Within r²SCAN+rVV10, Cr1 Pt2 in Immm, No. 71 (remark: not the ground state; doubtful) is found to have a formation enthalpy of -0.10 eV atom⁻¹.

Al2 O6 Sr3 in I4/mmm, No. 139 was studied in DFT-r2SCAN, where its formation enthalpy equals -3.17 eV atom⁻¹. As measured, Al2 O6 Sr3 (Pa-3) has a formation enthalpy of -3.3398 eV/atom (298 K).

Ca2 Y1 Zn3 in P4/mmm, No. 123 was studied in DFT-r2SCAN, where its formation enthalpy equals -0.29 eV atom⁻¹.

Within BEEF-vdW, Br2 I1 Li1 in P63/mmc, No. 194 is found to have a formation enthalpy of -0.98 eV atom⁻¹.

Within DFT-r2SCAN, S3 Se3 Sn1 Ti2 in P3m1, No. 156 (remark: doubtful: it includes the strain energy of another functional's geometry) is found to have a formation enthalpy of -1.06 eV atom⁻¹.

Br4 Cl1 I3 Pb4 in Cm, No. 8 was studied in rSCAN (remark: doubtful: it includes the strain energy of another functional's geometry), where its formation enthalpy equals -1.09 eV atom⁻¹.

Within MACE-MPA-0 (machine-learned potential), Al2 La1 Mg1 in P4/mmm, No. 123 is found to have a formation enthalpy of -0.24 eV atom⁻¹.

Within r²SCAN+D4, Ba1 Cs1 N3 O6 in R3, No. 146 is found to have a formation enthalpy of -1.11 eV atom⁻¹.

B1 Ba1 F1 O3 Zn1 in P-6, No. 174 was studied in DFT-PBEsol, where its formation enthalpy equals -2.62 eV atom⁻¹.

Within DFT (LDA), P4 S1 Se1 in P-1, No. 2 (remark: doubtful: it includes the strain energy of another functional's geometry) is found to have a formation enthalpy of 0.00 eV atom⁻¹.

I2 S1 Sr2 in P-3m1, No. 164 was studied in r²SCAN+D3(BJ), where its formation enthalpy equals -2.31 eV atom⁻¹.

Hf1 P4 Ta3 in Pm-3m, No. 221 was studied in DFT-HSE06, where its formation enthalpy equals -0.70 eV atom⁻¹.

Al1 Cu2 Ga1 S3 Se1 in P1, No. 1 was studied in DFT-r2SCAN, where its formation enthalpy equals -0.81 eV atom⁻¹.

Hf3PtCu2 in P4/mmm was studied in SevenNet-l3i5 (machine-learned potential), where its formation enthalpy equals -0.44 eV atom⁻¹.

Pt1 Rh1 V1 W1 in Pmmm, No. 47 was studied in BEEF-vdW, where its formation enthalpy equals -0.31 eV atom⁻¹.

Within DFT-PBEsol, cubic TiS2 in Fd-3m is found to have a formation enthalpy of -1.34 eV atom⁻¹. In experiments on TiS2 (hexagonal, P-3m1), the formation enthalpy is -407.1 kJ/mol (298 K).

Cl1 H2 Lu1 in R-3m, No. 166 was studied in rVV10, where its formation enthalpy equals -1.26 eV atom⁻¹.

Co1 Ni1 Sc3 Zn1 in I4/mmm, No. 139 was studied in DFT (LDA) (remark: doubtful: it includes the strain energy of another functional's geometry), where its formation enthalpy equals -0.44 eV atom⁻¹.

Be3 Mg1 Se1 Te3 in R3m, No. 160 was studied in DFT-HSE06 (remark: doubtful: it includes the strain energy of another functional's geometry), where its formation enthalpy equals -0.63 eV atom⁻¹.

Within r²SCAN-L, ZrCuSn in P63mc is found to have a formation enthalpy of -0.37 eV atom⁻¹.

Within r²SCAN+SOC, Au4Sc in I4/m is found to have a formation enthalpy of -0.61 eV atom⁻¹. Experimentally, it has a formation enthalpy of -286.5 kJ/mol (high-temperature direct synthesis calorimetry).

In4AlN5 in I-4m2 was studied in DFT-HSE06, where its formation enthalpy equals -0.18 eV atom⁻¹.

Within DFT-PBEsol, MnPb4 in Im-3m is found to have a formation enthalpy of 0.29 eV atom⁻¹.

C1 N3 Ru1 Ti3 in P4mm, No. 99 was studied in DFT-r2SCAN, where its formation enthalpy equals -1.16 eV atom⁻¹.